triclinic Hf2Se4Zr in P1, No. 1 by PET-MAD-S 1.6 (machine-learned potential) → mixing energy relative to Zr3Se4 and Hf3Se4 in the C2/m structure -4.744 meV atom⁻¹
tetragonal MnO4V2 in I41/amd, No. 141 by HSE06 hybrid DFT (remark: not the ground state) → density of states within about 0.4 eV of the Fermi energy 0.006 states/eV per atom, largest atomic spin magnetic moment 4.237 μ_B; vs experimental value: MnO4V2 (Fd-3m): ordered moment = 4.2 μB (for Mn, roughly, at 5 K, by neutron diffraction, on a powder)
tetragonal Ca2Pt4SnZn3 in P-4m2, No. 115, substitutional aluminum impurity at the zinc site (AlZn) (5-fold site), 1 of 12 replaced by r2SCAN meta-GGA → a 4.222 angstrom, c 10.82 angstrom, mean dopant–neighbour distance over the 5 closest atoms 2.455 angstrom, volume change per atom -0.089 %
monoclinic HfSeTe in P21/m, No. 11, freestanding sheet, layer count 2 by rev-vdW-DF2 → energy of cleavage 0.31 J/m^2
triclinic Re2SSe2Te in P-1, No. 2, freestanding sheet, 1L by DFT-LDA → calculated smallest direct gap 1.379 eV
orthorhombic InRh2Y2 in Immm, No. 71 by HSE06 hybrid DFT → calculated band gap E_g 0.00 eV
rhombohedral AgAl4Co2 in R-3m, No. 166, (11-20) face, film thickness 5.6 Å by DFT (PBEsol) → density of states within about 0.2 eV of the Fermi energy 0.780 states/eV per atom, spin polarisation in the vicinity of the Fermi level -29.29 %, largest atomic spin magnetic moment 1.034 μ_B
TiCoNiZn in F-43m, (110) surface, 10.2 Å film by r2SCAN meta-GGA → γ_surf 2.08 J/m^2
tetragonal Co4Ga5Mn in P4/mmm, No. 123, (110) face, film thickness 4.0 Å by DFT-LDA → E_vac − E_F 4.75 eV
hexagonal HLuTe in P-6m2, No. 187, (11-20) face, film thickness 5.8 Å by HISS (remark: doubtful: it includes the strain energy of another functional's geometry) → γ_surf 0.86 J/m^2
rhombohedral DyFO, (0001) face, film thickness 6.3 Å by r2SCAN meta-GGA → CBM depth below vacuum 4.34 eV
trigonal Fe8Mo3Sc in P3m1, No. 156, neutral molybdenum-site vacancy (VMo) (next to 12 Fe and 4 Mo), cell size N_atoms = 36 by r2SCAN+rVV10 (remark: doubtful) → density of states within about 0.4 eV of the Fermi energy 0.807 states/eV per atom, spin polarisation in the vicinity of the Fermi level 10.30 %, net spin magnetic moment per cell 51.86 μ_B, largest atomic spin magnetic moment 2.621 μ_B
monoclinic Mo3S5Se3Ti in Cm, No. 8, substitutional antimony impurity at the selenium site (SbSe) (site 2 of 3), 1 of 6 replaced by r2SCAN meta-GGA (remark: doubtful: it includes the strain energy of another functional's geometry) → energy of substitution 2.06 eV
monoclinic BaCF in C2/m, No. 12, substitutional phosphorus impurity at the carbon site (PC), 1 of 8 replaced by r2SCAN meta-GGA → energy of substitution 1.09 eV
tetragonal CeSbTe in P4/nmm, No. 129, (001) face, film thickness 9.0 Å by r2SCAN meta-GGA → density of states within about 0.2 eV of the Fermi energy 1.690 states/eV per atom, spin polarisation in the vicinity of the Fermi level 89.72 %, largest atomic spin magnetic moment 0.906 μ_B
tetragonal TaW7 in P4/mmm, No. 123 by SOGGA → density of states within about 0.4 eV of the Fermi energy 0.398 states/eV per atom
monoclinic Se2V in C2/m, No. 12 by rMS-RPBEl → density of states within about 0.4 eV of the Fermi energy 0.573 states/eV per atom
tetragonal CoIr3Mg4Sn4 in I-42m, No. 121 by DFT (PBEsol) → formation energy -0.29 eV per atom
Cs2TaBrI5 in I4mm, Te substituting for Br, 1 in 4 by DFT (PBEsol) → energy of substitution 1.17 eV
tetragonal Al8NiSc2 in P4/mmm, No. 123, substitutional lutetium impurity at the scandium site (LuSc), 1 of 8 replaced by rev-vdW-DF2 → density of states within about 0.4 eV of the Fermi energy 0.328 states/eV per atom
trigonal Bi2PdZr6 in P31m, No. 157, neutral zirconium-site vacancy (VZr) (13-fold site), pure-element reservoirs, 27-atom supercell by HSE06 hybrid DFT (remark: doubtful: it includes the strain energy of another functional's geometry) → defect formation energy 2.63 eV
ZnTiSiO5 in Cc, Al substituting for Si, 1 in 4 by r2SCAN+D3(BJ) (remark: doubtful: it includes the strain energy of another functional's geometry) → energy of substitution 2.51 eV
tetragonal Ag3La4Pd in P4/mmm, No. 123, (110) face, film thickness 13.2 Å by v2-sregTM (remark: doubtful) → density of states within about 0.2 eV of the Fermi energy 1.084 states/eV per atom
tetragonal BaIn2Ir4Sn4 in I-42m, No. 121 by r2SCAN meta-GGA → a 7.130 angstrom, c 9.623 angstrom, crystal density 10.93 g/cm³, average distance from each atom to its closest neighbor 2.701 angstrom, closest atom–atom distance 2.585 angstrom